Formula; Symmetry; System; Method; Remark; Result; observed
Zr₃Sn; #63; -; PBEsol; -; V/N 21.5 Å^3/atom; Zr3Sn (Pm-3n): volume 22.31 Å³/atom (diffraction)
YbPt2B; P6222; (11-20) surface, 8.9 Å film; HISS; -; computed VBM–CBM gap 0.00 eV; -
silicon ditelluride; #14; -; r2SCAN+D3(BJ); -; computed VBM–CBM gap 1.01 eV; -
MgLaCu₂; -; slab cut parallel to the (101̄0) plane, thickness ≈ 8 Å, Ag substituted for the outermost Cu; r2SCAN; -; E_vac − EF 3.23 eV; -
(112̄0) Ta₃TiC₄ surface; #166; 4.7 Å thick film; r2SCAN+SOC; doubtful: it includes the strain energy of another functional's geometry; surface energy per unit area 3.76 J m⁻²; -
(100) Ti₄CoCu₃ surface; #107; 8.6 Å thick film; HSE06; -; DOS within ~0.2 eV of EF 0.533 states/eV per atom; -
(111) L12 CrPt₃ surface; -; 8.9 Å thick film; AM05; doubtful: it includes the strain energy of another functional's geometry; surface energy per unit area 2.25 J m⁻²; -
Bi3SbSe6; P21/m; (010) surface, 8.2 Å film; N12; -; IP 4.93 eV; -
Ga₄TeSeS₂; #6; free-standing 2D crystal, layer count 1; mTASK; doubtful; IP 5.39 eV; -
Mg₅ZnS₅Se; #146; -; HSE06; -; formation energy per atom -1.42 eV per atom; -
MnWN2; P63/mmc; Mo substituting for W, 1 in 8; MACE-MPA-0 (machine-learned potential); -; substitution energy -0.26 eV; -
Cu₂SO₅; #12; -; r2SCAN+D3(BJ)-ATM; -; largest atomic spin magnetic moment 0.703 μB; ordered moment 0.86 μB (monoclinic dolerophanite, for Cu, 1.5 K, neutron powder diffraction)